Computed values

Task: estimate the derived from HSE06, and from the study of a defect (r²SCAN, against HSE06's band edges) result for H_i in Sc3O4F [Pnma, No. 62].
Answer: H⁺ formation energy at the hydrogen donor level 1.50 eV

Task: estimate the DFT (r2SCAN) result for ordered Ru4Al2Ge1.5Si1.5 [P4mm, No. 99].
Answer: density 8.15 g/cm3, energy relative to competing phases 54 meV atom⁻¹, atomisation energy per atom 5.61 eV/atom and density of states at the Fermi energy 0.40 per eV per atom

Task: estimate the r²SCAN+U+rVV10 result for beta′-lithium nickel phosphate.
Answer: compression modulus 139 GPa
In experiments on LiNiPO4 (Pnma), the bulk modulus is 94 GPa (powder, synchrotron XRD in a diamond anvil cell to 39.7 GPa).

Task: estimate the DFT (r2SCAN) result for LaCo9Si4 [I4/mcm, No. 140].
Answer: compression modulus 191 GPa

Task: estimate the DFT (r2SCAN) result for LiHf3NiPd2AlSn2 [Imm2, No. 44].
Answer: shear modulus of elasticity 72 GPa and modulus of elasticity 184 GPa

Q: What does DFT (r2SCAN) give for K2PbZnO4 [Pc, No. 7]?
A: The ΔEf is -1.41 eV/atom.

Q: What does DFT (r2SCAN) give for LiCuAl2S4 [I-4, No. 82]?
A: The electron density-of-states effective mass is 0.44 mₑ, the density of states effective mass of holes mdh is 15.40 mₑ, the smallest splitting between the lowest and next conduction bands near the conduction band minimum is 0.32 eV, the effective electron mass mn* in the direction of lowest mass is 0.37 mₑ, the largest principal value of the conduction-band effective mass tensor is 0.68 mₑ and the magnitude of the exchange splitting of the conduction band edge is 0.00 eV.

Task: estimate the DD-r²SCANH with spin-orbit coupling result for CuAl2PN4 [I-42m, No. 121].
Answer: excess of the smallest direct bandgap over the fundamental bandgap at the DD-r2SCANH level 1.05 eV